W2NbMo (P-1) / r2SCAN / calculated band gap 0.00 eV
magnesium orthosilicate (#227) / HSE12 / calculated smallest direct gap 7.547 eV [lab value: Mg2SiO4 (forsterite, Pnma): band gap = 8.7 eV (300 K, normal-incidence specular reflectance)]
alpha-quartz SiO2 (P3221), at 1.5 GPa / HSE06 / calculated smallest direct gap 8.129 eV [lab value: SiO2 (P42/mnm) at ambient pressure: optical gap = 8.75 eV (single crystal, 290 K, optical absorption threshold)]
10H-silicon carbide (#156), pressure: 16 GPa / PET-MAD-S 1.6 (machine-learned potential) / volume 9.7 Å³/atom [lab value: SiC (P3m1) at ambient pressure: volume = 10.34 Å³/atom (diffraction)]
AlZnIr2 (#123) / HSE06 / elastic constant C13 164.8 GPa / elastic constant C33 369.8 GPa / elastic constant C44 139.8 GPa / Poisson's ratio (Hill average) 0.273 / longitudinal speed of sound in a polycrystal 5.268 km/s / transverse speed of sound in a polycrystal 2.943 km/s
Ba9Te2Se (#12) / AM05 (remark: doubtful: it includes the strain energy of another functional's geometry) / formation energy -0.82 eV/atom
MgZnS2 (I-42d), at 1 GPa / MACE-MPA-0 (machine-learned potential) / volume 21.3 Å³/atom
TaScCa2O6 (#123) / PBEsol / elastic constant C33 368.4 GPa / elastic constant C44 70.82 GPa / Poisson's ratio (Hill average) 0.268 / longitudinal speed of sound in a polycrystal 7.444 km/s / transverse speed of sound in a polycrystal 4.192 km/s / elastic Debye temperature 594.2 K
Sr2BaTe3 (#164) / r2SCAN / calculated smallest direct gap 2.656 eV
Ni2FeMn3 (#123), (110) in-plane biaxial strain of +1.5% / PBEsol / density of states within about 0.2 eV of the Fermi level 0.936 states/eV per atom / spin polarisation near the Fermi level 6.18 % / largest spin moment on one atom 3.439 μB / energy relative to the unstrained cell 5.161 meV/atom / mean in-plane stress, positive in tension 4.915 GPa
Sr4OSe3 (#47) / r2SCAN+D3(BJ) / hole mass (harmonic mean over directions) 0.623 m_e
Cd3SeTe2 (#156) / HSE06 / calculated band gap 1.12 eV
Al4CuNi2 (#139) / LDA / volume 13.1 Å³/atom
ZrCu4Sn (F-43m) / HSE06 / density of states within about 0.2 eV of the Fermi level 0.791 states/eV per atom
WInLu5O12 (#1) / PBEsol (remark: doubtful) / hole mass (harmonic mean over directions) 2.075 m_e
Lu2InSn3O6 (C2/m), -3% biaxial strain in the (010) plane, other dimensions held / r2SCAN / mean distance to the nearest neighbour 2.177 Å / shortest distance from O to its first shell of neighbours 2.147 Å / longest distance from O to its first shell of neighbours 2.218 Å